Simulation summary

According to TM, tetragonal Nb2MnPd in P4/mmm, no. 123 has a D(E) averaged from about 0.2 eV below to about 0.2 eV above E_F of 0.691 states/eV per atom and an average v_F of 3.318 10⁵ m/s.
At the r2SCAN meta-GGA level, ε-CoSi shows a unit-cell edge length a of 4.383 angstrom, a volumetric mass density of 6.864 g/cm3, an avg. NN distance r_NN of 2.293 angstrom and an average distance from Si to its 13 nearest neighbors of 2.516 angstrom. Measurements on it find a = 4.447 Å (FeSi type (B20), X-ray diffraction) and a density of 6.56 g/cm³ (300 K).
According to DFT (PBEsol), neutral antisite Ru on the Pt sublattice (Ru(Pt)) (4-fold site) in tetragonal Zr2RuPt3Si4 in P-4m2, no. 115 (cell size N_atoms = 30) has a D(E) averaged from about 0.4 eV below to about 0.4 eV above E_F of 0.486 states/eV per atom.
According to r2SCAN meta-GGA, tetragonal TiNbNi2Si4 in P4mm, no. 99 has a D(E) averaged from about 0.4 eV below to about 0.4 eV above E_F of 0.630 states/eV per atom.
At the SOGGA level, a neutral Mg-on-Cu antisite in Mg4AuCu in I422 (48-atom cell, from the pure elements) (remark: doubtful: it includes the strain energy of another functional's geometry) shows a formation energy E_f of 0.53 eV.
According to DFT (PBEsol), tetragonal AlNbO4 in I41md, no. 109 has a c13 of 152.3 GPa, a c33 of 451.8 GPa, a c44 of 109.5 GPa, a VRH Poisson's ratio of 0.287, an aggregate compressional wave velocity V_P of 8.600 km s⁻¹ and a v_t (polycrystal) of 4.702 km s⁻¹.
According to DFT-LDA, a neutral vacant Bi site (Va(Bi)) (site 1 of 2) in tetragonal CsRbCa2Bi2 in P4mm, no. 99 (24-atom supercell, referenced to the pure elements) (remark: doubtful: it includes the strain energy of another functional's geometry) has a formation energy E_f of 3.46 eV.
According to r²SCAN-L, the (110) surface of tetragonal RuNi4Ga5 in P4/mmm, no. 123 (8.3 Å slab) has a D(E) averaged from about 0.2 eV below to about 0.2 eV above E_F of 0.588 states/eV per atom.
According to DFT (PBEsol), cubic Sb4SiS8 in F-43m, no. 216 has an electron effective mass of 0.31 m0.
According to r2SCAN meta-GGA, the (001) surface of monoclinic SrYO in C2/m, no. 12 (7.8 Å slab) has a computed VBM–CBM gap of 0.00 eV.
According to HSE06 hybrid DFT, monoclinic ordered In0.6Al0.4P in Cm, no. 8 has a computed largest gap near E_F of 2.178 eV and a computed electronic gap between occupied and empty levels of 2.178 eV. Experimentally, In0.6Al0.4P (alloy, P63mc) has a band gap of 2.23 eV (nanostructure, 300 K, photoluminescence).
According to DFT-LDA, the (11-20) surface of Co3Zn in P-6m2 (7.5 Å film) has a D(E) averaged from about 0.2 eV below to about 0.2 eV above E_F of 1.097 states/eV per atom and a maximum spin magnetic moment on a single atom of 1.867 μB.
According to HLE17, a neutral vacant O site (Va(O)) in a sheet of AlOCl (cell size N_atoms = 24) has an electron affinity χ of 5.31 eV.
At the r²SCAN+rVV10 level, Ta-site Ni (Ni(Ta)) (site 1 of 2) in 4Hb-TaS2 (Ni doping level: 8.33%) shows a D(E) averaged from about 0.4 eV below to about 0.4 eV above E_F of 0.377 states/eV per atom, a spin polarization around the Fermi energy of -9.59 % and a maximum spin magnetic moment on a single atom of 1.263 μB.
According to DFT (PBEsol), the (001) surface of LaCo4B4 in P42/n (5.6 Å film) has a work function φ of 4.16 eV.
According to r2SCAN meta-GGA, In-site Re (Re(In)) in corundum-type In2O3 (substitution level 1/16) (remark: doubtful) has a substitution energy E_sub of 2.46 eV.